| formula | space group | system | theory | V/N [Å3/atom] | experiment |
|---|---|---|---|---|---|
| trigonal Ta₃TiC₂Ge₂ | P3m1, No. 156 | - | HSEsol | 14 | - |
| rhombohedral Hf₆NO | R3̄, No. 148 | - | r²SCAN | 17 | - |
| monoclinic CaTaO₂ | C2/m, No. 12 | - | PET-OMat-S (machine-learned potential) | 12 | - |
| Au4Zn5 | I4/mmm | - | r²SCAN | 16 | - |
| LaPdSi2 | Cmcm | +0.75% biaxial strain in the (001) plane | CHGNet 0.3.0 (machine-learned potential) | 20 | - |
| Ca3ScNP2 | Immm | - | GGA-PBEsol | 20 | - |
| BaV3O8 | C2/m | - | PET-OMat-S (machine-learned potential) | 16 | - |
| hexagonal HfN | P6̄2m, No. 189 | - | GGA-PBEsol | 12 | HfN (Fm-3m): volume = 11.53 Å³/atom (diffraction) |